First-principles data

r2SCAN+rVV10 run on triclinic C₁₀H₁₄CdN₄O₄ (No. 2) finished: average on-site harmonic force constant for cadmium = 133 N/m, average on-site harmonic force constant for carbon = 833 N/m, average on-site harmonic force constant for oxygen = 401 N/m, average on-site harmonic force constant for nitrogen = 750 N/m, average on-site harmonic force constant for hydrogen = 227 N/m
DFT-r2SCAN run on cubic CoPt₃ (No. 221) finished: frequency of the highest phonon mode = 221 cm-1, ⟨ωph⟩ = 136 cm-1, Debye temp. (from avg. phonon frequency) = 262 K, maximum phonon gap = 0 cm-1, zero-point energy correction = 25.4 meV per atom, specific isochoric heat capacity cv at T = 298 K = 0.149 J g⁻¹ K⁻¹
HSE06 + SOC run on monoclinic LaN₃Y₂ (No. 12), electrons in the conduction band finished: highest power factor normalised by the relaxation time at room temperature = 9.4 ×10¹⁰ W/(m K² s), highest power factor normalised by the relaxation time at 600 K = 26 ×10¹⁰ W/(m K² s), highest power factor normalised by the relaxation time at 900 K = 45 ×10¹⁰ W/(m K² s)
DFT-r2SCAN run on tetragonal GeMg₂P₄Sn (No. 82) finished: maximum longitudinal piezoelectric stress coefficient = 0.15 C m⁻², maximum longitudinal piezoelectric coefficient d33* = 1.7 pC/N, largest shear component of the piezoelectric strain tensor = 3.7 pC/N, absolute value of the hydrostatic piezoelectric modulus dh = 0.0 pC/N, largest longitudinal piezoelectric voltage constant = 18.1 mV m/N, max. thickness-mode k² = 0.2 %
r2SCAN+U run on rhombohedral CrF₆Ni (No. 148), temp. 300 K finished: median mean free path of heat-carrying phonons = 24 nm, median vg (heat carriers) = 3.2 km/s, median relaxation time of heat-carrying phonons = 7.3 ps
HSE06 + SOC run on hexagonal AsGaOSr (No. 186), holes in the valence band finished: Seebeck coefficient at 600 K and a carrier concentration of 1e+18 cm⁻³ = 521 uV/K, Seebeck coefficient at 600 K and a carrier concentration of 1e+19 cm⁻³ = 328 uV/K, Seebeck coefficient at 600 K and a carrier concentration of 1e+20 cm⁻³ = 170 uV/K, Seebeck coefficient at 600 K and a carrier concentration of 1e+21 cm⁻³ = 74 uV/K
DFT-r2SCAN run on monoclinic Ca₂F₂O₂ (No. 12) finished: one-dimensional rms displacement of Ca atoms at 298 K = 0.079 Å, one-dimensional rms displacement of O atoms at 298 K = 0.090 Å, one-dimensional rms displacement of F atoms at 298 K = 0.093 Å
DFT-r2SCAN run on Cu2SiSe3 (Cmc21) finished: vibrational free energy at 50 K = 32 meV per atom, vibrational free energy at 100 K = 28 meV per atom, vibrational free energy at 200 K = 7 meV per atom, vibrational free energy at 298 K = -24 meV per atom, vibrational free energy at 600 K = -161 meV per atom, vibrational free energy at 1000 K = -402 meV per atom
HSE06 + SOC run on cubic HfOS (No. 198), electrons in the conduction band finished: Seebeck coefficient at 600 K and a carrier concentration of 1e+18 cm⁻³ = -716 uV/K, Seebeck coefficient at 600 K and a carrier concentration of 1e+19 cm⁻³ = -517 uV/K, Seebeck coefficient at 600 K and a carrier concentration of 1e+20 cm⁻³ = -322 uV/K, Seebeck coefficient at 600 K and a carrier concentration of 1e+21 cm⁻³ = -139 uV/K
r2SCAN + SOC run on monoclinic BiSeTe (No. 12), holes in the valence band (remark: The undoped crystal's own electrons and holes change the coefficient by 10 μV/K or more up to 10¹⁹ per cm³ at 600 K and up to 10²⁰ at 900 K, and the second set's often at heavier doping and lower temperature too. Those values hang on the gap, and on giving electrons and holes the same relaxation time. r2SCAN usually makes a gap too narrow. HSE06 gives these bands a gap of 0.33 eV) finished: Seebeck coefficient at 900 K and a carrier concentration of 1e+18 cm⁻³ = 1 uV/K, Seebeck coefficient at 900 K and a carrier concentration of 1e+19 cm⁻³ = 45 uV/K, Seebeck coefficient at 900 K and a carrier concentration of 1e+20 cm⁻³ = 218 uV/K, Seebeck coefficient at 900 K and a carrier concentration of 1e+21 cm⁻³ = 116 uV/K
HSE06 + SOC run on trigonal As₂MgZn₂ (No. 164), electrons in the conduction band finished: highest power factor normalised by the relaxation time at room temperature = 12 ×10¹⁰ W/(m K² s), highest power factor normalised by the relaxation time at 600 K = 33 ×10¹⁰ W/(m K² s), highest power factor normalised by the relaxation time at 900 K = 67 ×10¹⁰ W/(m K² s)
r2SCAN+rVV10 run on orthorhombic Cs₂P₃ (No. 69) (remark: has imaginary modes; without LO-TO splitting) finished: highest phonon wavenumber at q = 0 (without LO–TO splitting) = 524 cm-1 [experimental value: highest zone-centre phonon 507 cm⁻¹ (Raman and IR spectra)]
HSE06 + SOC run on orthorhombic In₅Sr₃ (No. 63) finished: intrinsic electrical conductivity in the a direction divided by the relaxation time at room temperature = 260 ×10¹⁸ per Ω m s, intrinsic electrical conductivity in the a direction divided by the relaxation time at 600 K = 250 ×10¹⁸ per Ω m s, intrinsic electrical conductivity in the a direction divided by the relaxation time at 900 K = 240 ×10¹⁸ per Ω m s, intrinsic b-axis conductivity normalised by the relaxation time τ at room temperature = 70 ×10¹⁸ per Ω m s, intrinsic b-axis conductivity normalised by the relaxation time τ at 600 K = 70 ×10¹⁸ per Ω m s, intrinsic b-axis conductivity normalised by the relaxation time τ at 900 K = 71 ×10¹⁸ per Ω m s
DFT-r2SCAN run on rhombohedral Ag₃Bi₃S₈Sn (No. 166) finished: 298 K rms displacement ⟨u_c²⟩^(1/2) of sulfur atoms = 0.124 Å, root mean square atomic displacement (S, ⊥ c, 298 K) = 0.129 Å
DFT-r2SCAN run on wurtsalt N₂ZnZr (No. 156) finished: 298 K rms displacement ⟨u_c²⟩^(1/2) of zinc atoms = 0.061 Å, root mean square atomic displacement (Zn, ⊥ c, 298 K) = 0.094 Å, 298 K rms displacement ⟨u_c²⟩^(1/2) of zirconium atoms = 0.074 Å, root mean square atomic displacement (Zr, ⊥ c, 298 K) = 0.058 Å, 298 K rms displacement ⟨u_c²⟩^(1/2) of nitrogen atoms = 0.065 Å, root mean square atomic displacement (N, ⊥ c, 298 K) = 0.066 Å
DFT-r2SCAN run on cubic B₃Ca₄LiN₆ (No. 229) finished: average on-site harmonic force constant for lithium = 52 N/m, average on-site harmonic force constant for calcium = 106 N/m, average on-site harmonic force constant for boron = 599 N/m, average on-site harmonic force constant for nitrogen = 360 N/m